Computed values

At the HSE level, La3Al5O12 (Ia-3d) shows a computed band gap Eg of 5.20 eV.

At the DD-RSH-CAM with spin-orbit coupling level, LiSrGaN2 (P-1) shows an offset of the lowest direct gap above the band gap calculated with DD-RSH-CAM of 0.00 eV.

At the r²SCAN level, a (010)-oriented ScInF4 surface (Cmcm) shows a VBM depth below vacuum of 5.24 eV.

At the r²SCAN level, Cu2ThSe3 (Cmcm) shows a calculated density of 7.58 g/cc, an energy above the convex hull of competing phases of 61 meV atom⁻¹ and a cohesive energy of 4.60 eV per atom.

According to r2SCAN+rVV10, As4O6 (I-43m) has a compression modulus of 7 GPa. As measured, As4O6 (P21/c) has a bulk modulus of 15.4 GPa (fitted together with its high-pressure forms, by compression).

According to r²SCAN, a (100)-oriented Ti7NbN8 surface (Fm-3m) (remark: on the TiN side of (100), O next to Ti, H to N and Ti) has a r2SCAN H2O* dissociation barrier of 0.27 eV and a r²SCAN transition state energy for dissociative chemisorption of H2O of -0.35 eV.

At the r2SCAN+rVV10 level, NiB36N36 (P3m1) shows a calculated density of 2.41 g/cc, an energy above the convex hull of competing phases of 36 meV atom⁻¹ and a cohesive energy of 6.89 eV per atom.

According to r2SCAN+rVV10, NaLiGe (R-3m) has a modulus of rigidity (G) of 18 GPa and a tensile modulus of 44 GPa.

At the HSE level, Dy2O3 (Pnma) (remark: 4f levels left out) shows a computed band gap Eg of 4.16 eV. As measured, Dy2O3 (Ia-3) has a band gap of 5.0 eV.

At the r²SCAN level, BiGaTeO6 (P-31c) shows a modulus of rigidity (G) of 70 GPa and a tensile modulus of 181 GPa.

According to r2SCAN+U, Mg5Zn2NiO8 (P4/mmm) has a max. atomic moment of 1.65 Bohr magnetons, a magnetization of 0.00 T and an energy gain of the FM state over the most stable alternative spin configuration of -94 meV per magnetic atom.

At the r²SCAN level, Li3VS4 (I-42m) shows an E_f of -1.24 eV per atom.

At the r2SCAN+rVV10 level, LiAlSi7C8 (Cm) shows a magnetic moment per atom of 0.00 μB/atom.

According to r²SCAN, a (001)-oriented Zr4BN surface (P4_122) has an electron work function of 3.60 eV.

According to GGA-PBEsol, Ta7MoN8 (P-6m2) has a cell volume per atom of 10.5 Å^3/atom.

At the r²SCAN level, Ru2ZrSi (Fm-3m) shows a cell volume per atom of 14.7 Å^3/atom.

At the r²SCAN level, CdGa2SiAs4 (I-42m) shows a modulus of rigidity (G) of 41 GPa and a tensile modulus of 103 GPa.

At the r2SCAN+rVV10 level, Mg2ZnS3 (Cc) shows a magnetic moment per atom of 0.00 μB/atom.

At the r²SCAN level, the neutral Ag vacancy in Na2Tl5Ag3Mg2Hg2S14 (C222) (Ag-rich growth conditions) shows a ΔEf of 1.50 eV.

According to HSE, wurtzite BP has a computed band gap Eg of 1.69 eV. In the lab, BP (zinc blende, F-43m) shows a band gap of 2.0 eV.

At the DFT-LDA level, Mg3Cu2 (P4_132) shows a cell volume per atom of 15.6 Å^3/atom.

At the r2SCANh level, PdTi7Si16O46(O2) (P2) shows a cell volume per atom of 11.7 Å^3/atom.

According to r2SCAN+rVV10, LaSb3Se6 (P2_1/m) has a cell volume per atom of 28.8 Å^3/atom.

At the r²SCAN level, CsZr14Ga4Si8Bi2 (Immm) shows a calculated density of 6.58 g/cc, a cohesive energy of 5.45 eV per atom and a DOS at the Fermi level of 0.38 per eV per atom.